We ran HSE on strontium tungsten oxide (space group No. 15) and found that its calculated largest energy gap near the Fermi level is 6.173 eV and its calculated HOMO-LUMO gap is 6.173 eV.
When La3YSc2O9 (space group Cm) is calculated with DSH, the calculated largest energy gap near the Fermi level is 6.402 eV and the calculated HOMO-LUMO gap is 6.402 eV.
When a neutral Cl vacancy (site 1 of 2) in Na2SrSnCl6 (space group R3) (30-atom cell) is calculated with GGA-PBEsol, the calculated largest energy gap near the Fermi level is 2.292 eV and the calculated HOMO-LUMO gap is 0.617 eV.
When Ge on the Bi site (next to 1 Sb and 5 Se) in Bi3SbSe3 (space group No. 11) (sublattice concentration 1/12) is calculated with HSE (remark: doubtful: the cells may differ in a second way, such as a distortion that only some of them made, so their differences needn't come from the stated change), the calculated largest energy gap near the Fermi level is 0.506 eV and the calculated HOMO-LUMO gap is 0.000 eV.
When Nb substituting for Ni in 2H-BaNiO3 (space group P63/mmc) (1 in 6) is calculated with r²SCAN, the calculated largest energy gap near the Fermi level is 1.280 eV and the calculated HOMO-LUMO gap is 0.000 eV.
We ran HSE on P on the O site (4-fold site) in fergusonite lutetium orthoniobate (with 6.25% phosphorus) and found that its calculated largest energy gap near the Fermi level is 1.743 eV, its calculated HOMO-LUMO gap is 1.743 eV, its net magnetic moment of the simulation cell (spin only) is 1 Bohr magnetons and its largest on-site spin moment is 0.459 Bohr magnetons.
When a neutral F interstitial in CaF2 (space group Pnma) (48-atom cell) is calculated with DD-r2SCANH (remark: doubtful), the calculated largest energy gap near the Fermi level is 7.788 eV. Experiment gives undoped CaF2 (Fm-3m) a band gap of 12.0 eV (298 K).
We ran r²SCAN on a neutral Te vacancy (site 2 of 3) in Cd2HgTe3 (space group P-4m2) (24-atom cell) and found that its calculated largest energy gap near the Fermi level is 1.143 eV and its calculated HOMO-LUMO gap is 1.143 eV.
When N on the P site in Cd3PCl3 (space group No. 6) (sublattice concentration 1/4) is calculated with HSE, the calculated largest energy gap near the Fermi level is 2.091 eV and the calculated HOMO-LUMO gap is 2.091 eV. Experiment gives undoped Cd3PCl3 (phase not stated) an optical gap of 2.7 eV (UV-visible absorption).
We ran HSE on Mg on the Al site (next to 2 P and 2 Sb) in In2AlPSb2 (space group No. 8) (sublattice concentration 1/6) and found that its calculated largest energy gap near the Fermi level is 0.755 eV and its calculated HOMO-LUMO gap is 0.000 eV.
When Ga on the Si site in BeAg2SiS4 (space group No. 82) (sublattice concentration 1/5) is calculated with HSE, the calculated largest energy gap near the Fermi level is 3.317 eV and the calculated HOMO-LUMO gap is 0.000 eV.
We ran HSE on InAl3As2Sb2 (space group Cmm2) and found that its calculated largest energy gap near the Fermi level is 1.160 eV and its calculated HOMO-LUMO gap is 1.160 eV.
When Cd on the Ag site in potassium tetrafluoroargentate (space group No. 140) (sublattice concentration 1/4) is calculated with r²SCAN, the calculated largest energy gap near the Fermi level is 3.895 eV and the calculated HOMO-LUMO gap is 0.779 eV.
We ran HSE on Ge3Si2C3 (space group No. 42) and found that its calculated largest energy gap near the Fermi level is 0.871 eV and its calculated HOMO-LUMO gap is 0.871 eV.
When Sn on the Al site in Cu2GaAlSe4 (space group No. 121) (sublattice concentration 1/5) is calculated with HSE (remark: doubtful), the calculated largest energy gap near the Fermi level is 0.396 eV. When undoped CuAl0.5Ga0.5Se2 (alloy) is measured, the band gap is 2.21 eV (single crystal, 10 K, from A exciton series, wavelength-modulated reflectivity).
We ran HSE06+D3(BJ) on ZrSSe (space group No. 156) and found that its calculated largest energy gap near the Fermi level is 0.814 eV and its calculated HOMO-LUMO gap is 0.814 eV. As measured, ZrSSe (alloy, P-3m1) has a band gap of 1.32 eV (optical absorption).
When Fe substituting for Mn in Li2MnSiO4 (space group Pmn21) (1 in 4) is calculated with HSE (remark: doubtful), the calculated largest energy gap near the Fermi level is 3.555 eV.
We ran r2SCAN+rVV10 on Si on the Ga site (site 5 of 6) in Ga6TeSe2S3 (space group No. 156) (with 16.7% silicon) and found that its calculated largest energy gap near the Fermi level is 1.062 eV and its calculated HOMO-LUMO gap is 0.000 eV.
When HfSn2Pt2S10 (space group No. 156) is calculated with HSE, the calculated largest energy gap near the Fermi level is 1.020 eV and the calculated HOMO-LUMO gap is 1.020 eV.
We ran DSH on WMoAs2Br2 (space group No. 156) and found that its calculated largest energy gap near the Fermi level is 0.936 eV and its calculated HOMO-LUMO gap is 0.936 eV.
When the neutral Ca vacancy in dicalcium nitride hydride (space group No. 227) (calculated in a cell of 32 atoms) is calculated with HSE, the calculated largest energy gap near the Fermi level is 0.803 eV, the calculated HOMO-LUMO gap is 0.723 eV, the net magnetic moment of the simulation cell (spin only) is 2 Bohr magnetons and the largest on-site spin moment is 0.440 Bohr magnetons.
When Br substituting for I in ICl (space group Cmcm) (1 in 16) is calculated with optPBE-vdW, the calculated largest energy gap near the Fermi level is 1.254 eV and the calculated HOMO-LUMO gap is 1.254 eV.
When Au substituting for Al in 2H-CuAlO2 (space group P63/mmc) (1 in 8) is calculated with DD-r2SCANH (remark: doubtful: the run may have ended in a false, metastable or unconverged electronic or spin state), the calculated largest energy gap near the Fermi level is 1.386 eV, the calculated HOMO-LUMO gap is 0.000 eV, the net magnetic moment of the simulation cell (spin only) is 0.222 Bohr magnetons and the largest on-site spin moment is 0.144 Bohr magnetons.
We ran GGA-PBEsol on barium carbonate (space group No. 40) and found that its calculated largest energy gap near the Fermi level is 4.269 eV and its calculated HOMO-LUMO gap is 4.269 eV.